Calculated properties

With PET-OMAD-S (machine-learned potential), we obtain for Mg4 O5 Zn1 [R-3m, #166] (-1.6% (0001) biaxial strain) a volume per atom of 9 Å³ per atom.
With HSE06, we obtain for C15 NbCo2 [Fd-3m, #227] (ε_[111] = +2%, uniaxial) (remark: without LO-TO splitting) a highest-frequency Γ mode without LO–TO splitting of 383 cm^-1.
With LDA, we obtain for Al1 C1 V2 [R3m, #160] a DOS within ~0.2 eV of E_F of 0.536 states/eV per atom, an avg. Fermi velocity v_F of 3.197 10⁵ m/s, a polarization-averaged intraband plasma energy of 4.026 eV, a bare in-plane plasma frequency ω_p,ab of 4.688 eV, a free-carrier plasma energy in the c direction of 2.160 eV and a (ρλ)_avg over directions of 11.72 10⁻¹⁶ Ω m².
Calculations on Sc2Mn3Sn [C2/m] with HSE06 yield a calculated E_gap of 0.0 eV.
Calculations on YBi3O2S4 [Cm] with r2SCAN+D3(BJ) (remark: doubtful) yield an electron effective mass of 0.26 mₑ.
With HISS, we obtain for kotulskite (PdTe) [P63/mmc, #194] (ε_[0001] = -2.25%, uniaxial) a volume per atom of 21 Å³ per atom. Measurements on unstrained PdTe (P63/mmc) find a volume of 21.17 Å³/atom (diffraction).
Calculations on MgZrFe4 [F-43m] with PBEsol yield a DOS within ~0.2 eV of E_F of 0.746 states/eV per atom, a DOS spin polarization near E_F of 15.64 % and a largest local spin magnetic moment μ_spin of 1.577 μ_B.
With r2SCAN, we obtain for Hf1 Ru1 Te1 [F-43m, #216] a D_calc of 11.05 g/cm3, a mean NN distance of 2.709 Å, a cell parameter a of 6.255 Å and an average of the 4 shortest interatomic distances from the Hf site of 2.709 Å.
Calculations on Cd1 O1 [P63/mmc, #194] with HSE06 yield a volume per atom of 16 Å³ per atom. In the lab, Cd1 O1 (Fm-3m) shows a volume of 12.95 Å³/atom (diffraction).
Calculations on Al4 Ga2 La1 [Cmmm, #65] with PBEsol yield a volume per atom of 19 Å³ per atom.
With HISS, we obtain for C1 In1 Sc1 [R-3m, #166] (at the lattice parameters of ScInO) a DOS within ~0.2 eV of E_F of 0.386 states/eV per atom.
Calculations on Na2 Ra1 Se4 Sn1 [I-42m, #121] with PET-MAD-S 1.6 (machine-learned potential) yield a Hill shear modulus of 9.93 GPa, an isotropic Young's modulus in the Voigt–Reuss–Hill (VRH) scheme of 26.43 GPa, an elastic stiffness constant C11 of 51.26 GPa, an elastic stiffness constant C12 of 15.37 GPa, an elastic stiffness constant C13 of 17.57 GPa and an elastic stiffness constant C33 of 34.87 GPa.
Calculations on Hg3Zn2S5 [R3m] with PBEsol yield a Hill shear modulus of 20.26 GPa, an isotropic Young's modulus in the Voigt–Reuss–Hill (VRH) scheme of 55.05 GPa, an elastic stiffness constant C11 of 91.40 GPa, an elastic stiffness constant C12 of 46.65 GPa, an elastic stiffness constant C13 of 48.66 GPa and an elastic stiffness constant C33 of 119.3 GPa.
With PET-MAD-S 1.6 (machine-learned potential), we obtain for Al1 As3 Ga3 N1 [Amm2, #38] a volume per atom of 20 Å³ per atom.
Calculations on Ag1 Hf1 S4 Y1 [Imma, #74] with LDA yield a calculated smallest direct gap of 0.567 eV.
With PBEsol, we obtain for Ag1 F6 Na1 [R-3, #148] a minimum optical phonon frequency ω_min at the Γ point (imaginary modes negative) of 76.15 cm^-1, a ⟨ε_∞⟩ of 2.748 and a n_avg (long-wavelength limit, mean over directions) of 1.658.